First-principles data

Q: What does DFT-PBEsol give for the (110) surface of cubic BaF2 (space group Fm-3m) (4.3 Å film)?
A: The conduction band minimum below the vacuum level is 0.9 eV.

Q: What does DFT-PBEsol give for the In3P2As (100) surface (space group #31) (thickness t = 4.2 Å)?
A: The conduction band minimum below the vacuum level is 3.7 eV.

Task: estimate the DFT-r2SCAN result for the (010) surface of Sc2Te3 (space group Immm) (17.3 Å film).
Answer: conduction band minimum below the vacuum level 4.5 eV

Task: estimate the DFT-PBEsol result for the Cd2OS (010) surface (space group #8) (thickness t = 5.8 Å).
Answer: conduction band minimum below the vacuum level 4.5 eV

Task: estimate the MS-PBEl result for the MgSO4 (100) surface (space group #82) (thickness t = 10.4 Å).
Answer: conduction band minimum below the vacuum level 2.6 eV

Task: estimate the r²SCAN+SOC result for the Ga4N3As (010) surface (space group #8) (thickness t = 8.4 Å).
Answer: conduction band minimum below the vacuum level 4.2 eV

Q: What does DFT-r2SCAN give for the (11-20) surface of GaBAs2 (space group P3m1) (14.6 Å film)?
A: The conduction band minimum below the vacuum level is 4.2 eV.

Q: What does WC give for the Ba2NH (11-20) surface (space group #164) (thickness t = 7.7 Å)?
A: The conduction band minimum below the vacuum level is 0.9 eV.

Q: What does HISS give for an isolated sheet of Bi2Sb4SeTe8 (remark: doubtful)?
A: The conduction band minimum below the vacuum level is 4.3 eV.

Q: What does DFT-PBEsol give for the (10-10) surface of Rb2KRhCl6 (space group P-3m1) (12.1 Å film)?
A: The conduction band minimum below the vacuum level is 3.3 eV.

Task: estimate the HSE12s result for the ordered K0.6Na0.4I (100) surface (space group #71) (thickness t = 9.5 Å).
Answer: conduction band minimum below the vacuum level 1.9 eV

Q: What does DFT-HSE06 give for the (010) surface of K2Li2HfSe4 (space group C2/m) (4.0 Å film)?
A: The conduction band minimum below the vacuum level is 1.8 eV.

Q: What does HSE03 give for the NaAcPo2 (11-20) surface (space group #166) (thickness t = 9.6 Å)?
A: The conduction band minimum below the vacuum level is 2.9 eV.

Q: What does DFT-PBEsol give for the wurtsalt ZnZrN2 (11-20) surface (space group #156) (thickness t = 4.9 Å)?
A: The conduction band minimum below the vacuum level is 2.5 eV.

Task: estimate the DFT-r2SCAN result for the ordered BeSe0.5Te0.5 (110) surface (space group #122) (thickness t = 5.7 Å).
Answer: conduction band minimum below the vacuum level 4.1 eV

Task: estimate the DFT-PBEsol result for the RhNbO4 (010) surface (space group #13) (thickness t = 11.4 Å).
Answer: conduction band minimum below the vacuum level 5.7 eV

Experiment gives SnSe (orthorhombic (GeS-type, Pnma)) an electron affinity of 4.03 eV ((100) face, photoemission plus optical absorption).
Task: estimate the DFT-PBEsol result for the rock-salt SnSe (110) surface (space group #225) (thickness t = 12.6 Å).
Answer: conduction band minimum below the vacuum level 4.1 eV

Task: estimate the HSE12 result for an isolated sheet of PdGeS3 (space group #36) (1L).
Answer: conduction band minimum below the vacuum level 4.3 eV

Q: What does HISS+SOC give for the (110) surface of Pb2Sn2S3Se (space group P4mm) (14.7 Å film)?
A: The conduction band minimum below the vacuum level is 3.6 eV.

Task: estimate the MVS result for an isolated sheet of CdClI (space group #11) (1L).
Answer: conduction band minimum below the vacuum level 3.0 eV

Task: estimate the DFT-r2SCAN result for the KPbF2Br (100) surface (space group #63) (thickness t = 5.9 Å).
Answer: conduction band minimum below the vacuum level 2.4 eV

Task: estimate the DFT-PBEsol result for the CaO2 (010) surface (space group #15) (thickness t = 7.1 Å).
Answer: conduction band minimum below the vacuum level 1.5 eV

Task: estimate the HISS result for the Cd2ZnSe3 (11-20) surface (space group #156) (thickness t = 8.4 Å).
Answer: conduction band minimum below the vacuum level 3.9 eV

Task: estimate the DFT-r2SCAN result for the CaGa2SiN4 (100) surface (space group #121) (thickness t = 7.4 Å).
Answer: conduction band minimum below the vacuum level 5.0 eV

Q: What does DFT-HSE06 give for the ordered CaCuP0.5As0.5 (11-20) surface (space group #187) (thickness t = 6.1 Å)?
A: The conduction band minimum below the vacuum level is 3.4 eV.

Task: estimate the DFT-PBEsol result for the Tl3Cd2I7 (010) surface (space group #55) (thickness t = 14.7 Å).
Answer: conduction band minimum below the vacuum level 3.8 eV

Q: What does DFT-r2SCAN give for the Ca2MgAsSb (100) surface (space group #36) (thickness t = 4.4 Å)?
A: The conduction band minimum below the vacuum level is 2.8 eV.

Task: estimate the DFT-PBEsol result for the Ag3BrI2 (010) surface (space group #44) (thickness t = 20.2 Å).
Answer: conduction band minimum below the vacuum level 4.3 eV

Task: estimate the DFT-r2SCAN result for the Zr3N4 (11-20) surface (space group #166) (thickness t = 8.5 Å).
Answer: conduction band minimum below the vacuum level 2.2 eV

Q: What does r²SCAN+D4 give for the ordered In0.6Al0.4P (010) surface (space group #8) (thickness t = 8.1 Å)?
A: The conduction band minimum below the vacuum level is 3.9 eV.

Q: What does DFT-HSE06 give for the GaAlBAs3 (010) surface (space group #8) (thickness t = 5.6 Å)?
A: The conduction band minimum below the vacuum level is 4.8 eV.

Task: estimate the rev-vdW-DF2 result for the CsRbPtC2 (11-20) surface (space group #156) (thickness t = 11.0 Å).
Answer: conduction band minimum below the vacuum level 1.6 eV